Calculated properties

r²SCAN run on Na2Au3Be in #166 finished: volume per atom = 17.7 Å3/atom
HSE06 run on α-uranic oxide in #164 finished: calculated direct band gap = 3.26 eV; vs experimental value: UO3 (P21): band gap 2.17 eV (experimental value quoted from Idriss)
r²SCAN run on trinickel boride (Ni3B) in #62 finished: formation enthalpy = -0.24 eV/atom; vs experimental value: formation enthalpy -88.9 kJ/mol, or -0.23 eV/atom (orthorhombic, 298 K)
r2SCAN+rVV10 run on rhombohedral bismuth(III) iodide in #148 finished: calculated density = 5.66 g/cm3, decomposition energy (negative if stable) = -145 meV per atom, E_coh per atom = 2.21 eV/atom; vs experimental value: density 5.778 g/cm³ (hexagonal, 288 K), cohesive energy 1.62 eV per atom (heats of formation)
r²SCAN run on Mg3AlN3 in #160 finished: volume per atom = 11.8 Å3/atom
r²SCAN run on cesium metatantalate (CsTaO3) in #63 finished: net spin moment = 0.00 μB per atom
r²SCAN run on sperrylite (platinum diarsenide) finished: calculated bandgap energy = 0.36 eV; vs experimental value: band gap 0.8 eV (polycrystal, thermal gap, approximate, sintered sample, from 700-1000 K data, resistivity vs temperature)
r2SCAN+rVV10 run on potassium metatitanate (K2TiO3) in #33 finished: hydrostatic piezoelectric strain constant = 2.0 pC/N, minimum principal converse piezoelectric coefficient d with the field along the polar axis = -4.9 pC/N, maximum shear piezoelectric coefficient = 11.9 pC/N, k²_max (thickness-shear mode) = 4.1 %
r2SCAN+rVV10 run on PbGe2Se2S in #9 finished: net spin moment = 0.00 μB per atom
r2SCAN+rVV10 run on thallium bismuth disulfide (TlBiS2) in #166 finished: volume per atom = 26.8 Å3/atom; vs experimental value: volume 26.59 Å³/atom (295 K, diffraction)
r2SCAN+rVV10 run on ZnBe2I4Cl2 in #72 finished: formation enthalpy = -0.97 eV/atom
HSE06 run on IrSbSe in Pmn21 finished: calculated direct band gap = 2.10 eV